DFT results

| Formula | experiment | Method | Mean atomic volume [A^3/atom] |
|---|---|---|---|
| wakefieldite (cerium vanadate) | volume = 14.83 Å³/atom (diffraction) | PBE+D3 | 14.3 |